Computed values

monoclinic bismuth niobate (BiNbO4) (P2/c, #13); evGW@r2SCAN; calculated minimum direct band gap: 3.611 eV [measured: BiNbO4 (P-1): optical gap 3.36 eV (at an unstated temperature, by diffuse reflectance, on a polycrystal)]
cubic TaNiCo4 (F-43m, #216); BLYP; mean density of states in a window of roughly ±0.2 eV centred on E_F: 1.724 states/eV per atom; spin polarization near the Fermi level: -66.18 %; max. atomic spin moment m_s: 0.910 μ_B
rhombohedral Na2FeRuSe6 (R-3, #148); GGA-PBEsol; magnetic moment: 0.2 μB per atom
Pb4Zn4Se7Te (P3m1), on the lattice of Cd4Zn4Se7Te; HSE06; calculated minimum direct band gap: 0.979 eV